CoRuNi2 in No. 12; DFT-PBEsol; net magnetic moment μ: 0.6 μB per atom
Ti2Nb2MoC5 in No. 166; r2SCAN+rVV10; volume: 11 A^3/atom
SnO2 in P42/nmc; DFT-r2SCAN; volume: 11 A^3/atom; vs observed: SnO2 (P42/mnm): volume = 11.92 Å³/atom (diffraction)
In4Sb3N in No. 215; DFT-PBE; near-Fermi-level density of states (DOS, window half-width ≈ 0.2 eV): 0.377 states/eV per atom
CsLaNF in No. 160, +3% [11-20] uniaxial strain, lateral dimensions fixed; PBE+D3(BJ); E(ε) − E(0): 6.324 meV atom⁻¹; axial stress under uniaxial loading (tensile positive): 2.880 GPa
anatase TiO2 in I41/amd, at 9 GPa; WC; theoretical direct band gap: 2.430 eV; vs observed: TiO2 (anatase, I41/amd) at ambient pressure: smallest direct gap = 3.98 eV (experiment quoted from earlier work)
ordered W0.5Mo0.5O3 in No. 99, pressurized to 1.5 GPa; DFT-PBE; lowest zone-center optical phonon frequency (negative if imaginary): -329.4 1/cm
AlInN2 in P-6m2; PBE+D3(BJ); volume: 17 A^3/atom
NbTe2, isolated sheet; DFT-PBE; work function Φ: 4.6 eV
alpha-Li2O, biaxial ε∥ = +1%, (111) plane; LAK; volume: 8 A^3/atom; vs observed: unstrained Li2O (Fm-3m): volume = 8.19 Å³/atom (diffraction)
HfSiGe2O8 in No. 2; DFT-PBE; volume: 10 A^3/atom
Pd3Co3GeSi2 in No. 174; DFT-PBEsol; E_form: -0.5 eV atom⁻¹